Ta3Sn (Pm-3n) was studied in r²SCAN+SOC, where its electronic density of states near the Fermi level (within about 0.4 eV) equals 0.950 states/eV per atom.
Within rVV10, a two-dimensional structure of WSSe (Pmma) (1L) is found to have a cleavage energy of 0.46 J/m2.
The (10-10) surface of In3Se (R-3m) (5.7 Å film) was studied in r²SCAN (remark: doubtful), where its electron work function equals 3.93 eV.
Within vdW-DF3-opt1, Zr substituting for Ta in TaRuPd2 (P4/mmm) (1 in 8) is found to have an electronic density of states near the Fermi level (within about 0.4 eV) of 0.701 states/eV per atom.
Within HSE, a neutral Ru vacancy in YRuIrSi2 (I-4m2) (25-atom cell, from the pure elements) (remark: doubtful: it includes the strain energy of another functional's geometry) is found to have a defect formation energy of 2.76 eV.
Within HSE, a Ta4SnC2P(11-20) slab (P-6m2) (8.1 Å thick layer) (remark: doubtful: it includes the strain energy of another functional's geometry) is found to have an E_surf of 2.49 J/m2.
Ta_Hf (site 2 of 2) in HfAs (R3m) (1 in every 14 substituted) was studied in rev-vdW-DF2, where its electronic density of states near the Fermi level (within about 0.4 eV) equals 0.377 states/eV per atom.
Ba substituting for Sr in SrRhAs (P63/mmc) (1 in 8) was studied in HSE, where its electronic density of states near the Fermi level (within about 0.4 eV) equals 0.682 states/eV per atom.
Within HSE, a Zr3N4(11-20) slab (R-3m) (6.8 Å thick layer) is found to have a computed band gap E_g of 2.21 eV. Measurements on bulk Zr3N4 (cubic Th3P4 type, I-43d) find a band gap of 1.6 eV (direct; spectroscopy combined with theory, soft X-ray spectroscopy).
Li2YO6I (R-3) was studied in HSE (remark: doubtful), where its hole effective mass m_h* harmonically averaged over directions equals 2.802 m_e.
Within HSE, a Sc2Te3(0001) slab (R-3c) (9.9 Å thick layer) is found to have an ionization potential of 5.85 eV.
Zr3Al2O (P4132) was studied in BLYP, where its electronic density of states near the Fermi level (within about 0.4 eV) equals 0.517 states/eV per atom.
a Ta2AlC MAX phase(10-10) slab (P63/mmc) (5.3 Å thick layer) was studied in r²SCAN (remark: doubtful), where its electron work function equals 4.34 eV.
K2MgZrSe3S (Pm) was studied in GGA-PBEsol (remark: doubtful), where its static dielectric constant κ equals 29.5.
In_Ga in L12 Fe3Ga (Pm-3m) (1 in every 8 substituted) was studied in r²SCAN, where its ΔE_sub equals 1.27 eV.
Within HSE, FeCoPt2 (Cm) is found to have a computed band gap E_g of 0.00 eV.
Ru_Y in fergusonite YNbO4 (C2/c) (1 in every 4 substituted) was studied in r²SCAN, where its cell spin magnetic moment equals 5 μB and its maximum site-projected spin moment equals 3.620 μB.
Cd_Mg (next to 3 Ir and 5 Rh) in Mg4IrRh3 (R-3m) (1 in every 16 substituted) was studied in HSE12s, where its electronic density of states near the Fermi level (within about 0.4 eV) equals 0.363 states/eV per atom.
V_Sb^{×} in a sheet of MnSbTe (supercell of 36 atoms) was studied in GGA-PBEsol (remark: doubtful), where its electron work function equals 4.41 eV.
Within GGA-PBEsol, MgAl2S4 (I-42m) is found to have a mean atomic volume of 21.4 Å³/atom. Experiment gives MgAl2S4 (Pnma) a volume of 19.10 Å³/atom (diffraction).
Within r²SCAN, V_Mg^{×} (11-fold site) in BaMg6Zn4 (P-6m2) (supercell of 33 atoms) is found to have a mean outward displacement of first-shell atoms from the defect site of -0.024 Å and a maximum atomic displacement in the host lattice of 0.229 Å.
Nb9AlB17 (C2/m) (dopants on mutually distant sites) was studied in r²SCAN+D3(BJ), where its electronic density of states near the Fermi level (within about 0.4 eV) equals 0.333 states/eV per atom.
Within GGA-PBEsol, a V3Mo2Cr4(10-10) slab (P-3m1) (3.6 Å thick layer) is found to have an electron work function of 4.20 eV.
Within r²SCAN+rVV10, a Fe3As(0001) slab (P63/mmc) (8.4 Å thick layer) is found to have an electron work function of 4.51 eV.
LaIn6 (P4/nbm) was studied in MS-PBEl (remark: doubtful: it includes the strain energy of another functional's geometry), where its ΔE_f equals -0.31 eV per atom.
Within optB88-vdW, In_i^{×} in Pt8In2P (P4/mmm) (supercell of 33 atoms) is found to have an electronic density of states near the Fermi level (within about 0.4 eV) of 0.345 states/eV per atom.
Within GGA-PBEsol, Ce_La in MgLa2Si2 (P4/mbm) (1 in every 12 substituted) is found to have an a of 7.428 Å, a c-axis length of 4.405 Å, an average distance from the dopant site to its 15 nearest neighbors of 3.433 Å and a volumetric strain based on volume per atom of -0.799 %.
GdPdSb (P63mc) was studied in GGA-PBEsol, where its magnetization M equals 2.33 Bohr magnetons per atom.
Within r²SCAN, TaNb2Ge6 (C222) is found to have a mean atomic volume of 16.1 Å³/atom.
Nb2MoVS8 (Pmm2) was studied in HISS, where its maximum site-projected spin moment equals 1.598 μB.
Zr4GaSi (I422) was studied in HISS, where its electronic density of states near the Fermi level (within about 0.4 eV) equals 0.600 states/eV per atom.
The (100) surface of RuSn2 (I4/mcm) (9.5 Å film) was studied in r²SCAN, where its E_surf equals 1.16 J/m2.